{"formula": "HgZnSSe", "sg": "P3m1, No. 156", "case": "(11-20)-oriented surface, film 4.0 angstroms in thickness", "xc": "r2SCAN+D4", "EA [eV]": 3.72}
{"formula": "CoFe", "sg": "Cmmm, No. 65", "xc": "DFT-r2SCAN", "computed bandgap energy [eV]": 0.00, "observed": "CoFe (phase not stated): band gap = 0 eV (metallic, no gap)"}
{"formula": "Rb2Au2ICl5", "sg": "P1, No. 1", "xc": "DFT-PBEsol", "reciprocal of the direction-averaged inverse hole effective mass [mₑ]": 0.197, "mixing enthalpy with respect to C2/m RbAuI3 and C2/m RbAuCl3 [meV/atom]": -3.082}
{"formula": "Sr4AlGa3Ge4", "sg": "P-6m2, No. 187", "xc": "SevenNet-l3i5 (machine-learned potential)", "highest Gamma-point phonon wavenumber of the calculated cell [cm-1]": 316.2}
{"formula": "SrCaBrCl3", "sg": "R3m, No. 160", "xc": "DFT-PBE", "reciprocal of the direction-averaged inverse hole effective mass [mₑ]": 1.143}
{"formula": "AlBNP", "sg": "R3m, No. 160", "case": "Al_P (q = 0), 28-atom simulation cell", "xc": "PBE+D3(BJ)", "mean outward relaxation of the nearest neighbours around the defect [angstrom]": 0.139, "maximum change in position of a host atom [angstrom]": 0.154}
{"formula": "Ta4Pt4S11ClSe4", "sg": "P3m1, No. 156", "xc": "r2SCAN+rVV10", "density of electronic states g(E) within roughly 0.4 eV on either side of the Fermi level [states/eV per atom]": 0.395}
{"formula": "Re3Te2Se2Br", "sg": "P-1, No. 2", "case": "atomically thin sheet, 2-layer-thick film", "xc": "PBE+D3(BJ)", "computed bandgap energy [eV]": 0.69}
{"formula": "In3Al2AsSb4", "sg": "Cm, No. 8", "case": "Si_In (site 2 of 3), site fraction 1/9", "xc": "MACE-MPA-0 (machine-learned potential)", "ΔE_sub [eV]": 0.95}
{"formula": "A15 Mo3Ga", "case": "Mo_Ga (q = 0), 32-atom supercell, Ga-rich conditions", "xc": "DFT-PBE", "E_f [eV]": 1.64}
{"formula": "La8Sn5Pb", "sg": "I-4, No. 82", "xc": "SCAN", "remark": "doubtful: it includes the strain energy of another functional's geometry", "mixing enthalpy with respect to I-43d La4Pb3 and I-43d La4Sn3 [meV/atom]": 0.054}
{"formula": "alpha-alane (AlH3)", "case": "(11-20)-oriented surface, film 9.0 angstroms in thickness", "xc": "PET-MAD-S 1.6 (machine-learned potential)", "surface energy [J/m^2]": 0.68}
{"formula": "rutile (TiO2)", "case": "(001)-oriented surface, film 11.7 angstroms in thickness", "xc": "DFT-r2SCAN", "ionization energy [eV]": 6.41, "observed": "ionisation energy = 7.57 eV (single crystal, (001) face, UPS work function plus XPS valence-band edge)"}
{"formula": "Ni2TlS2", "sg": "I4/mmm, No. 139", "case": "(101)-oriented surface, film 7.1 angstroms in thickness", "xc": "DFT-PBEsol", "work function Φ [eV]": 4.83}
{"formula": "MgZnSi2N4", "sg": "P2_1, No. 4", "case": "Si_N (q = 0) (site 2 of 4), 32-atom simulation cell", "xc": "DFT-HSE06", "computed maximum bandgap in the neighbourhood of the Fermi energy [eV]": 2.210, "computed electronic gap between occupied and empty levels [eV]": 0.983, "total magnetic moment per cell [Bohr magnetons]": 1, "maximum atom-resolved spin moment [Bohr magnetons]": 0.161}
{"formula": "delafossite AgInO2", "sg": "R-3m, No. 166", "case": "F_i (q = 0), vs. pure elements, 28 atoms/cell", "xc": "PW91", "remark": "doubtful: it includes the strain energy of another functional's geometry", "E_f [eV]": -1.11}